Experimentally, Zn2SiO4 (willemite, R-3) has a band gap of 5.4 eV.
Q: What does r2SCANh give for Zn2SiO4 phase II?
A: The calculated lowest direct band-gap energy E_dir is 4.375 eV.

Q: What does HSE12 give for CCl3F3Si (space group C2/m) (under 1.5 GPa)?
A: The calculated lowest direct band-gap energy E_dir is 8.274 eV.

Task: estimate the DFT-LDA result for CO2 (space group Pnma) (under 1 GPa).
Answer: calculated lowest direct band-gap energy E_dir 6.511 eV

Task: estimate the GGA-PBEsol result for lead tin magnesium selenide (Pb2SnMg2Se5) (space group I4mm).
Answer: calculated lowest direct band-gap energy E_dir 0.365 eV

Task: estimate the WC result for calcium bismuth titanium oxide (CaBi2TiO6) (space group R3) (under 8 GPa).
Answer: calculated lowest direct band-gap energy E_dir 2.958 eV

Task: estimate the r2SCAN+D3(BJ) result for C7H9NO2Se (space group P1) (remark: doubtful: the cell isn't fully relaxed).
Answer: calculated lowest direct band-gap energy E_dir 4.366 eV

Q: What does B1WC give for C6H4N2O (space group P21/c) (at 2 GPa)?
A: The calculated lowest direct band-gap energy E_dir is 3.508 eV.

As measured, Sb2SeTe2 (R-3m) has a band gap of 0.34 eV (296 K, optical transmission).
Q: What does M05 give for tetradymite-type Sb2SeTe2 (space group R-3m)?
A: The calculated lowest direct band-gap energy E_dir is 1.093 eV.

Q: What does r2SCANh give for Sc2SeO5 (space group Aem2)?
A: The calculated lowest direct band-gap energy E_dir is 4.805 eV.

Q: What does DD-r2SCANH give for C6H2Al2Cl2O4 (space group P-1)?
A: The calculated lowest direct band-gap energy E_dir is 4.847 eV.

Task: estimate the rSCAN result for IrSbTe (space group P213).
Answer: calculated lowest direct band-gap energy E_dir 1.342 eV

Task: estimate the optB88-vdW result for Cd6Zn2Se5Te3 (space group P3m1) (applied [0001]–[1-100] shear of +1.5%) (remark: doubtful: the gap is so narrow that the bands may be crossed or inverted).
Answer: calculated lowest direct band-gap energy E_dir 0.056 eV

Q: What does HSE06 hybrid DFT give for strontium titanium vanadium oxide (SrTiV2O8) (space group P-3m1) (under biaxial strain of +2.4% in the (11-20) plane)?
A: The calculated lowest direct band-gap energy E_dir is 3.735 eV, the strain energy E_s is 6.151 meV atom⁻¹ and the average in-plane stress (tensile positive) is 2.947 GPa.

Q: What does GW (G₀W₀@r2SCAN) give for MgC2 (space group P42/mnm) (+0.75% biaxial strain in the (110) plane)?
A: The calculated lowest direct band-gap energy E_dir is 5.074 eV.

Q: What does HSE06 hybrid DFT give for Si5Ge4Sn (space group Imm2) (-2.4% uniaxial strain along [001])?
A: The calculated lowest direct band-gap energy E_dir is 0.547 eV, the strain energy E_s is 4.515 meV atom⁻¹ and the σ (uniaxial, tension positive) is -2.696 GPa.

Task: estimate the GW (G₀W₀@r2SCAN) result for C2H3AuClN (space group P21/m) (at 1 GPa).
Answer: calculated lowest direct band-gap energy E_dir 5.588 eV

Q: What does GGA-PBEsol give for Fr2As3 (space group Fmmm)?
A: The calculated lowest direct band-gap energy E_dir is 0.291 eV.

Q: What does HSE06 hybrid DFT give for magnesium cadmium zinc oxide (Mg3CdZn3O7) (space group R3m)?
A: The calculated lowest direct band-gap energy E_dir is 2.089 eV.

Task: estimate the rVV10 result for C14H14N4O6 (space group P-1) (remark: doubtful: the cell isn't fully relaxed).
Answer: calculated lowest direct band-gap energy E_dir 1.865 eV

Q: What does DD-r2SCANH give for yttrium lutetium aluminum oxide (YLuAl2O6) (space group P-3m1) (+2% [1-100] uniaxial strain, lateral dimensions fixed)?
A: The calculated lowest direct band-gap energy E_dir is 6.766 eV.

Task: estimate the HSEsol result for calcium silver tin selenide (CaAg2SnSe4) (space group I-42m).
Answer: calculated lowest direct band-gap energy E_dir 1.445 eV

Q: What does HSE06 hybrid DFT give for tantalum cobalt aluminum arsenide (Ta2Co2AlAs) (space group I-42d) (cell parameters taken from Ta2Co2AlSb)?
A: The calculated lowest direct band-gap energy E_dir is 1.266 eV.

Task: estimate the GW (G₀W₀@PBE) result for GeSi3 (space group P-4m2).
Answer: calculated lowest direct band-gap energy E_dir 1.144 eV

Task: estimate the HSE06+D3(BJ) result for Mo3Se4Te2 (space group P3m1).
Answer: calculated lowest direct band-gap energy E_dir 1.010 eV